Calculated properties

Q: What does r2SCAN give for AuRuTe4 (P2/m, no. 10)?
A: The minimum site-exchange energy of two unlike atoms is 1.59 eV.

Task: estimate the r2SCAN result for Zr2BeSi (Amm2, no. 38).
Answer: magnetic moment per atom 0.0 Bohr magnetons per atom

Q: What does r²SCAN+rVV10 give for ZrAsSe (P4/nmm, no. 129)?
A: The modulus of rigidity (G) is 46 GPa and the Young's modulus (Y) is 120 GPa.

Task: estimate the HSE06 result for SrWN3 (P1, no. 1).
Answer: calculated Eg (direct) 2.24 eV and calculated fundamental gap including spin–orbit effects 1.95 eV

Task: estimate the r2SCAN result for MgB4 (Pnma, no. 62).
Answer: enthalpy of formation -0.2 eV/atom
When MgB4 (Pnma) is measured, the formation enthalpy is -105.1 kJ/mol (298 K).

Q: What does r2SCAN give for the (001) surface of Ca2ZnGa3 (Cm)?
A: The r2SCAN energy change on adsorption of N2 without dissociation is -0.28 eV.

Q: What does r2SCAN give for RbCu2VS4 (Ama2)?
A: The V/N is 23 Å³/atom.
In the lab, it shows a volume of 22.71 Å³/atom (293 K, diffraction).

Q: What does r2SCAN give for BaSrInSbO6 (F-43m, no. 216)?
A: The electron DOS mass is 0.23 m_0, the m*_DOS,h is 6.17 m_0, the smallest vertical gap to the next band up among states near the conduction band edge is 3.72 eV, the m*e along the lightest axis is 0.23 m_0, the maximum directional electron effective mass is 0.23 m_0 and the magnitude of the exchange splitting of the conduction band edge is 0.00 eV.